{"compound": "Ni₃AgSn₂Sb", "space_group": "#8", "system": "biaxially strained by +3% in the (100) plane", "method": "DFT-r2SCAN", "V/N [A^3/atom]": 17.7}
{"compound": "CdZn₆Se₇", "space_group": "#160", "method": "DFT-PBEsol", "V/N [A^3/atom]": 23.1}
{"compound": "C4H12Br4CuN2", "space_group": "C2/c", "system": "at 6 GPa", "method": "rVV10", "V/N [A^3/atom]": 10.0}
{"compound": "KSnAs", "space_group": "#186", "expt.": "volume = 31.21 Å³/atom (diffraction)", "method": "DFT-r2SCAN", "V/N [A^3/atom]": 31.7}
{"compound": "Sn3SeTe2", "space_group": "P-3m1", "method": "AM05", "V/N [A^3/atom]": 30.1}
{"compound": "ScPtPdCu", "space_group": "#47", "method": "rMS-RPBEl", "V/N [A^3/atom]": 15.0}
{"compound": "PtNb₂Te₆", "space_group": "#12", "system": "pressure: 2 GPa", "method": "optPBE-vdW", "V/N [A^3/atom]": 26.8}
{"compound": "Ge₆SSe₃Te₂", "space_group": "#156", "system": "biaxially strained by +2% in the (0001) plane", "method": "DFT-r2SCAN", "V/N [A^3/atom]": 24.8}
{"compound": "Mg₂Ni₃Si Laves phase", "system": "-3% [0001] uniaxial strain", "method": "PET-MAD-S 1.6 (machine-learned potential)", "V/N [A^3/atom]": 12.7}
{"compound": "C₈H₁₈As₂O₄", "space_group": "#12", "system": "pressure: 4 GPa", "method": "r2SCAN+D3(BJ)", "V/N [A^3/atom]": 8.5}
{"compound": "YLuCl₂Br₄", "space_group": "#5", "method": "HSE06+D3", "V/N [A^3/atom]": 35.0}
{"compound": "NiIn₄", "space_group": "#229", "method": "TPSS", "V/N [A^3/atom]": 22.9}